Simulation summary

r2SCAN gives YB<sub>2</sub>C<sub>2</sub> [P4/mbm] (at the lattice parameters of LaB<sub>2</sub>C<sub>2</sub>) a 300 K lattice-scattering resistivity in the basal plane of 31.57 uOhm cm, a ρ<sub>c</sub> (phonon-limited, 300 K) of 40.70 uOhm cm, a dimensionless electron–phonon coupling λ<sub>el</sub>-ph of 0.833 and an electron mean free path λ (300 K) of 4.915 nm. As measured, unstrained YB2C2 (P4/mbm) has an electron–phonon coupling constant of 0.4 (polycrystal, by McMillan's formula, McMillan formula with Tc = 1.0 K).
r2SCAN predicts that ordered Hf<sub>0.5</sub>Zr<sub>0.5</sub>SiAs [P4mm] (at the lattice parameters of HfZrGe<sub>2</sub>As<sub>2</sub>) has a 300 K lattice-scattering resistivity in the basal plane of 18.36 uOhm cm, a ρ<sub>c</sub> (phonon-limited, 300 K) of 90.63 uOhm cm, a dimensionless electron–phonon coupling λ<sub>el</sub>-ph of 0.525 and an electron mean free path λ (300 K) of 6.835 nm.